DFT (PBE) gives RbSrLaWO6 in F-43m an E_form of -2.6 eV atom⁻¹.
DFT (PBE) gives Bi in Im-3m (under 0.5 GPa) a cell volume per atom of 31 Å³/atom. In the lab, Bi (R-3m) at ambient pressure shows a volume of 35.38 Å³/atom (diffraction).
DFT (PBEsol) predicts that YAl3O6 in R3 (in the unit cell of InAl3O6) has an electron effective mass of 0.44 m0.
DFT (PBE) predicts that an isolated sheet of ZrPtS4 (in-plane uniaxial ε = +2%, ⊥ shortest lattice translation, other dimensions kept constant) has an ionization energy of 6.2 eV.
DFT (PBEsol) gives CSi7 in R3 (under biaxial strain of +1.6% in the (0001) plane) a DOS within ~0.2 eV of E_F of 0.139 states/eV per atom, an elastic strain energy of 5.144 meV per atom and a mean biaxial stress (tension positive) of 3.296 GPa.
r2SCAN+D3(BJ) predicts that β-MgCl2 in P-3m1 (+1.5% biaxial strain in the (0001) plane) has a wavenumber of the lowest-lying optical phonon at the Brillouin zone centre (negative if imaginary) of 161.5 cm-1.
DFT (PBE) predicts that Ti4GaAl3 in Pmmm (+1% biaxial strain in the (010) plane) (remark: doubtful) has an elastic strain energy of 2.312 meV per atom.
DFT (PBE) gives CrMn3Ge4 in R3 (-2.4% strain applied along the [0001] axis) a magnetic moment per atom of 0.8 μ_B/atom.
DFT (PBEsol) gives IrCo3 in Pm-3m (remark: doubtful; without LO-TO splitting) a top zone-centre optical mode of 220 cm-1.
DFT (PBE) gives Sr2TiRuO6 in P4/mmm (under biaxial strain of -0.75% in the (001) plane) a strain component in the direction normal to (001) of 0.498 %.
rigid-ion Morse (force field) gives CoNiO2 in R-3m (under biaxial strain of -3.6% in the (0001) plane) an elastic strain energy of 30.19 meV per atom and a mean biaxial stress (tension positive) of -15.25 GPa.
GFN1-xTB (tight binding) predicts that Mo3WS8 in Imm2 (+1.5% biaxial strain in (010), no Poisson relaxation) (remark: doubtful: it relaxed to a cell whose proportions differ from the given one's by over 8%) has an electron effective mass of 0.79 m0.
DFT (PBEsol) predicts that Zr5C2N3 in R-3m (in the unit cell of Ti5C2N3) has a ⟨d_NN⟩ of 2.117 angstrom and a mean distance d_avg of the 6 nearest atoms from the Zr site of 2.121 angstrom.
EAM (force field) gives NiFe in Pm-3m a relative total energy (P4/mmm phase taken as zero) of 57.76 meV per atom.
PET-OMat-S (machine-learned potential) predicts that HfVMo2 in P2/m has an E_form of 0.0 eV atom⁻¹.
r2SCAN meta-GGA predicts that AgCrMn3O8 in C2/m has a hole eff. mass (directional harmonic avg.) of 2.704 m0 and a maximum local spin moment of 2.863 μB.
vdW-DF-cx predicts that VZr2S3Se3 in P3m1 has a DOS within ~0.2 eV of E_F of 0.262 states/eV per atom, a degree of spin polarisation around E_F of 63.97 % and a maximum local spin moment of 1.310 μB.
DFT (PBE) gives Ti4NiCu3Al4 in Pm (under biaxial strain of +0.75% in the (001) plane) a largest Cu–ligand distance in the first coordination shell of 2.926 angstrom and a strain component in the direction normal to (001) of -0.451 %.
DFT (PBE) predicts that an isolated sheet of PbTiBr6 has a theoretical band gap of 1.5 eV.
DFT (PBE) predicts that Na2Pd3Ni3Ge4 in P6/mmm (+1% uniaxial deformation along [0001], cell otherwise fixed) has a DOS within ~0.4 eV of E_F of 0.400 states/eV per atom, an elastic strain energy of 1.188 meV per atom and a uniaxial normal stress (compression negative) of 2.198 GPa.
PET-OMat-S+D3(BJ) (machine-learned potential) gives KZnP in P6_3/mmc (under biaxial strain of +1% in the (0001) plane) an elastic strain energy of 2.225 meV per atom and a mean biaxial stress (tension positive) of 1.508 GPa.
DFT (PBEsol) predicts that CrFePtNi in P4mm (in the unit cell of MoFePtNi) has a DOS within ~0.2 eV of E_F of 1.060 states/eV per atom, a Fermi-surface average of v_F of 2.582 10⁵ m/s, a degree of spin polarisation around E_F of -11.33 % and a maximum local spin moment of 2.876 μB.
GW (G0W0@PBEsol) gives hexagonal InGaO3 a theoretical lowest direct band-gap energy E_dir of 3.154 eV. Experimentally, InGaO3 (β-Ga2O3 type, C2/m) has a band gap of 3.3 eV (approximate).
DFT (PBEsol) predicts that rock-salt KBr in Fm-3m has a total (electronic + ionic) dielectric constant of 5. Measurements on KBr (Fm-3m) find a static permittivity of 4.9.